Computed values

PBEsol gives spinel Hf$_3$N$_4$ (remark: doubtful) a lattice parameter a of 8.984 Å.
PW91 predicts that ordered CdS$_{0.25}$Se$_{0.25}$Te$_{0.5}$ [Pm, #6] (1.5 GPa) has a calculated band gap E$_g$ of 0.35 eV.
HSE06@PBE gives SnZrBa$_2$O$_6$ [Fm$\bar{3}$m, #225] (6 GPa) a calculated minimum direct band gap of 6.505 eV. When BaZr0.5Sn0.5O3 (alloy, Pm-3m) at ambient pressure is measured, the band gap is 4.2 eV (UV-vis diffuse reflectance at room temperature).
PET-OMAD-S (machine-learned potential) predicts that K4ZnPAs [R3m] has a mean atomic volume of 34.3 Å^3/atom.
PBEsol gives ordered InTe$_{0.25}$Se$_{0.25}$S$_{0.5}$ [Pm, #6] ((001)-plane biaxial strain: -1.5%) an E(ε) − E(0) of 2.126 meV per atom and an average in-plane stress (tensile positive) of -0.870 GPa.
rSCAN gives ordered Zr$_{0.5}$Ti$_{0.5}$O$_2$ [P$\bar{4}$m2, #115] (10 GPa) (remark: doubtful) an average electron effective mass of 1.07 m_e.
r²SCAN+rVV10 predicts that Pb$_3$Hf$_3$C$_4$Ge$_2$ [P3m1, #156] has a formation energy per atom of 0.45 eV/atom.
PBE+D3(BJ) gives InBi$_3$S$_3$Se$_3$ [R3m, #160] ((001)-plane biaxial strain: +1%) a calculated minimum direct band gap of 0.392 eV.
HSE06@PBE predicts that ordered Cs$_{0.75}$Rb$_{0.25}$Cl [Cmmm, #65] has a calculated minimum direct band gap of 6.241 eV.
PET-OMat-S (machine-learned potential) gives In2AlSbAs2 [I-4m2] (-2% biaxial strain in the (001) plane) a mean atomic volume of 29.0 Å^3/atom.
GW (G0W0@PBEsol) gives cubic BaZrO3 [Pm-3m] (-3% biaxial strain in the (001) plane) a calculated band gap E$_g$ of 4.67 eV. When unstrained BaZrO3 (Pm-3m) is measured, the band gap is 5.1 eV (powder, UV-vis diffuse reflectance).
PET-MAD-S 1.6 (machine-learned potential) gives a two-dimensional (2D) nanosheet of TiSe$_2$ an average in-plane Young's modulus of the sheet of 64.11 N/m.
PBEsol predicts that SnSiO4 [I-4] (on the lattice of GeSiO4) has a Hill shear modulus of 7.01 GPa, a Young's modulus E in the Hill approximation of 19.36 GPa, a C$_{11}$ of 46.90 GPa, a C$_{12}$ of 6.85 GPa and a C$_{13}$ of 26.17 GPa.
r²SCAN gives Pt$_4$CoFe$_3$ [C2/m, #12] (uniaxial strain ∥ [001]: +1%) a calculated band gap E$_g$ of 0.00 eV.
MACE-MPA-0 (machine-learned potential) gives InCuPb$_2$ [P4/mmm, #123] (using the Pt$_2$CuIn cell parameters) a Hill shear modulus of 45.42 GPa, a Young's modulus E in the Hill approximation of 130.5 GPa, a C$_{11}$ of 390.6 GPa, a C$_{12}$ of 378.8 GPa, a C$_{13}$ of 314.0 GPa and a C$_{33}$ of 346.1 GPa.
PBE gives zinc-blende BeS [F$\bar{4}$3m, #216] (uniaxial strain ∥ [001]: -2%) a direction-averaged hole mass m$_h$ (harmonic mean) of 0.458 m_e, an E(ε) − E(0) of 2.228 meV per atom and a uniaxial stress (tension positive) of -2.403 GPa.
GW (G0W0@PBE) predicts that Mg3PAs [Pmm2] (+3% biaxial strain in the (001) plane, other dimensions held) has a calculated band gap E$_g$ of 1.75 eV.
r²SCAN gives cubic perovskite NbSrO$_3$ [Pm$\bar{3}$m, #221] (remark: doubtful: it includes the strain energy of another functional's geometry) a formation energy per atom of -3.01 eV/atom.
PBE predicts that Pd$_2$B [I4/mcm, #140] (using the Ni$_2$B cell parameters) has a mean nearest-neighbour distance of 2.134 Å and an average nearest-neighbor distance at the 15-coordinate Pd site of 2.472 Å.
PET-OMat-S (machine-learned potential) gives MoReO$_6$ [P4/mmm, #123] (7.5 GPa) a mean atomic volume of 13.3 Å^3/atom.
PBE+D3(BJ) predicts that Sn$_2$CuAu [P$\bar{3}$1m, #162] has a calculated band gap E$_g$ of 0.00 eV.
PBEsol gives Ni$_3$Ir$_5$Ge$_4$ [Pmm2, #25] a calculated band gap E$_g$ of 0.00 eV.
PBEsol gives ordered Mg$_{0.2}$Zn$_{0.8}$O [C2/m, #12] ((001)-plane biaxial strain: -1.5%) a calculated band gap E$_g$ of 1.37 eV. In the lab, Mg0.2Zn0.8O (wurtzite, P63mc) shows a band gap of 3.58 eV (film, 300 K, UV-Vis transmittance and reflectance).
PBE gives Li2MnCl4 [Fmmm] (+3% biaxial strain in the (001) plane, other dimensions held) (remark: doubtful) an average electron effective mass of 8.49 m_e.